Task: estimate the PET-OMAD-S+D3(BJ) (machine-learned potential) result for wurtzite HgSe.
Answer: volume 28 Å³/atom
Experimentally, HgSe (F-43m) has a volume of 27.98 Å³/atom (diffraction).

Q: What does GGA-PBEsol give for Cu3Co4Fe (space group Pmmm)?
A: The volume is 11 Å³/atom.

Q: What does HSE06 hybrid DFT give for Bi3In3Te5Se (space group Cm)?
A: The volume is 34 Å³/atom.

Task: estimate the GGA-PBEsol result for Co2Ge (space group Pnma).
Answer: volume 11 Å³/atom

Task: estimate the r2SCAN meta-GGA result for AgRh2Y3 (space group P4/mmm).
Answer: volume 21 Å³/atom

Q: What does PET-OMat-S (machine-learned potential) give for Cu12Al3Sn (space group P-6m2)?
A: The volume is 13 Å³/atom.

Task: estimate the PET-OMat-S+D3(BJ) (machine-learned potential) result for RbAgAu2Se2 (space group C2/m) (remark: doubtful: it relaxed to a cell whose proportions differ from the given one's by over 8%).
Answer: volume 28 Å³/atom

Task: estimate the HSE06 hybrid DFT result for BiNa2Rb (space group Pmmn).
Answer: volume 39 Å³/atom